Simulation summary

According to rev-vdW-DF2, MgIn2Te4 in I-42m has an average volume per atom of 35 Å3/atom.
At the r2SCAN level, TiReB in P-62m shows an average volume per atom of 12 Å3/atom.
At the r2SCAN level, Chevrel phase InMo6Se8 in R-3 shows an average volume per atom of 22 Å3/atom.
According to r2SCAN+rVV10, orthorhombic sodium tin chloride Na2SnCl4 in Cmmm has an average volume per atom of 26 Å3/atom.
According to r2SCAN, orthorhombic barium nickel germanide BaNi2Ge in Pmmn has an average volume per atom of 20 Å3/atom.
At the HSE06+D3 level, rhombohedral Sb2Te2Se in R3m shows an average volume per atom of 29 Å3/atom. Experimentally, Sb2Te2Se (R-3m) has a volume of 30.32 Å³/atom (302 K, diffraction).
At the r2SCAN+rVV10 level, tetragonal ZrSiTe in P4/nmm shows an average volume per atom of 22 Å3/atom. When it is measured, the volume is 21.66 Å³/atom (295 K, diffraction).
At the r2SCAN+rVV10 level, orthorhombic BiSeCl in Pnma shows an average volume per atom of 28 Å3/atom.
According to r2SCAN, MgIrAl2 in P42/mnm has an average volume per atom of 18 Å3/atom.
According to PBEsol, YRh5 in P6/mmm has an average volume per atom of 16 Å3/atom. Experimentally, YRh5 (P6/mmm) has a volume of 16.38 Å³/atom (diffraction).
According to HSE06+D3, FeOCl-type TiNBr has an average volume per atom of 17 Å3/atom. In the lab, it shows a volume of 18.26 Å³/atom (diffraction).
At the r2SCAN+rVV10 level, orthorhombic strontium lead oxide Sr2PbO3 in Imm2 shows an average volume per atom of 17 Å3/atom.
At the r2SCAN level, LiYbCu2P2 in P-3m1 shows an average volume per atom of 15 Å3/atom.
According to r2SCAN+D4, rhombohedral TeCl3F3 in R3 has an average volume per atom of 24 Å3/atom.
According to PBEsol, monoclinic magnesium vanadium nitride Mg2VN3 in Cc has an average volume per atom of 11 Å3/atom.
According to HSE06, cubic lithium barium copper hydride LiBa2CuH6 in Fm-3m has an average volume per atom of 12 Å3/atom.
At the r2SCAN level, monoclinic rubidium zinc titanium selenide Rb2ZnTiSe4 in C2 shows an average volume per atom of 32 Å3/atom.
At the r2SCAN level, cubic Ni-Ta-Al compound Ni2TaAl in Fm-3m shows an average volume per atom of 13 Å3/atom.
According to r2SCAN+rVV10, monoclinic sodium titanium oxide Na2TiO3 in C2/c has an average volume per atom of 13 Å3/atom.
According to r2SCAN, tetragonal gold aluminum bromide AuAlBr4 in P-42c has an average volume per atom of 33 Å3/atom.
At the PBE level, orthorhombic Nb-Ru compound NbRu2 in Immm shows an average volume per atom of 15 Å3/atom.
At the r2SCAN level, orthorhombic KThP3O10 in P2_12_12_1 shows an average volume per atom of 14 Å3/atom.
At the r2SCAN level, LuBeF5 in Pnma shows an average volume per atom of 18 Å3/atom.
According to PBEsol, cubic Pt-Bi compound PtBi2 in Fm-3m has an average volume per atom of 26 Å3/atom. Experimentally, PtBi2 (Pa-3) has a volume of 25.08 Å³/atom (diffraction).